Computed values

Formula; Symmetry; System; Method; Remark; Calculated band gap [eV]; measured
zinc-blende GaAs; F-43m; +2.25% shear strain between [110] and [001]; PBE0@PBE; -; 1.7; unstrained GaAs (F-43m): band gap 1.42 eV (300 K, bulk)
PdCoB; Fmmm; -; SCAN; -; 0.0; -
WMoO6; Pm; -; optB88-vdW; -; 1.4; -
Si3C2Ge; P3m1; at 1 GPa; LDA; -; 0.0; -
NbTi3C4; Pmmm; (001) biaxial strain, ε_∥ = +2.4%, ε_⊥ = 0; LDA; -; 0.0; -
anatase-type zirconia; I41/amd; (110) plane strained biaxially by -1%; GW (G0W0@PBE); -; 5.6; unstrained ZrO2 (phase not stated): band gap 5.6 eV (nominal reported gap)
WMo3N4; P-3m1; -2.25% [0001] uniaxial strain; r²SCAN; -; 0.0; -
Bi2TaSbO8; Pmmm; -; r²SCAN; -; 1.3; -
Sc2AlN3; Immm; -; r²SCAN; -; 0.9; -
sodium indate; R-3m; external pressure of 20 GPa; GLLB-SC; -; 4.9; NaInO2 (rhombohedral delafossite, R-3m) at ambient pressure: band gap 3.9 eV (powder, diffuse reflectance spectroscopy)
CaCdBr4; P2/m; +3% [001] uniaxial strain; LDA; -; 2.6; -
OsGe; P213; (111) plane strained biaxially by -0.8%; GW (G0W0@PBE); doubtful: the step to a band edge, which was taken from another method's bands, may not hold here; 0.6; -